AlB2-type niobium diboride [P6/mmm, #191]
functional: AM05
volume per atom: 9.1 A^3/atom

orthoferrite YbFeO3 [Pnma]
functional: r²SCAN+D4
volume per atom: 10.9 A^3/atom
experiment: volume 11.01 Å³/atom (diffraction)

Ba₄Ag₃Ge₂₀ (barium silver germanide) [Pm3̄n, #223]
functional: vdW-DF2
volume per atom: 27.6 A^3/atom
experiment: volume 23.59 Å³/atom (diffraction)

body-centered cubic elemental lithium
functional: AM05
volume per atom: 20.6 A^3/atom
experiment: volume 21.61 Å³/atom (293 K, diffraction)

Zn₂MoO₄(SeO₃) [P2₁, #4]
functional: vdW-DF2
volume per atom: 15.3 A^3/atom
experiment: volume 13.87 Å³/atom (293 K, diffraction)

BaCuTeF [P4/nmm, #129]
functional: PBEsol
volume per atom: 22.1 A^3/atom

lawrencite (iron dichloride)
functional: HSE06
volume per atom: 25.0 A^3/atom
experiment: volume 21.91 Å³/atom (diffraction)

potassium orthotungstate (K₂WO₄) [C2/m, #12]
functional: optB88-vdW
volume per atom: 18.2 A^3/atom
experiment: volume 18.36 Å³/atom (diffraction)